Simulation summary

GeMoO5 (Pmn21) by DFT-PBEsol => cell parameter a 3.710 Å, b lattice parameter 3.687 Å, lattice parameter c 12.53 Å, density 4.818 g/cm^3, avg. NN distance r_NN 1.842 Å, shortest Ge–neighbor distance in the first coordination shell 1.842 Å
wurtzite indium(III) nitride (P63mc) by DFT-PBEsol => cell parameter a 3.539 Å, lattice parameter c 5.716 Å, density 6.901 g/cm^3, avg. NN distance r_NN 2.157 Å, closest interatomic contact involving indium 2.157 Å; vs experimental value: a = 3.538, c = 5.703 Å (wurtzite), density = 6810 kg/m³ (wurtzite, 300 K)